Crystal & Space group & System & Functional & Remark & Result & expt. \\
\hline
lanthana & C2/m & biaxially strained by -2.4% in the (10$\bar{1}$0) plane & DFT-PBEsol & - & theoretical largest gap near E$_F$ 3.606 eV; theoretical gap between the highest occupied and lowest unoccupied levels 3.606 eV & unstrained La2O3 (P-3m1): band gap = 5.5 eV \\
Ge6SiC & P3m1 & (11-20) surface, 5.7 Å film & PET-OMAD-S (machine-learned potential) & - & surface energy per unit area 0.8 J m-2 & - \\
GaAlAs$_2$ & R3m & - & DFT-PBEsol & - & average volume per atom 23 Å³/atom & - \\
InGaNSb & R3m & - & DFT-PBE & doubtful: it includes the strain energy of another functional's geometry & formation energy per atom 0.1 eV atom⁻¹ & - \\
tin dioxide & P3$_2$21 & - & DFT-PBEsol & - & average volume per atom 16 Å³/atom & SnO2 (P42/mnm): volume = 11.92 Å³/atom (diffraction) \\
InGaSSe & P3m1 & Zn$_{Ga}$ (next to 1 Ga and 3 S), 1 in every 8 substituted & PBE+D3(BJ) & doubtful & cell spin magnetic moment 0.210 Bohr magnetons; largest single-site spin moment (m$_{max}$) 0.018 Bohr magnetons & - \\
(11$\bar{2}$0) NiCuIn surface & P3m1 & film thickness 4.3 Å & DFT-PBE & - & electronic density of states near the Fermi level (within about 0.2 eV) 0.793 states/eV per atom & - \\
Fe$_2$CoMn$_2$ & I4mm & Cu$_{Mn}$ (8-fold site), 1 in every 10 substituted & DFT-PBEsol & - & electronic density of states near the Fermi level (within about 0.4 eV) 1.138 states/eV per atom; DOS spin polarization near E$_F$ 36.55 %; cell spin magnetic moment 42.6 Bohr magnetons; largest single-site spin moment (m$_{max}$) 2.395 Bohr magnetons & - \\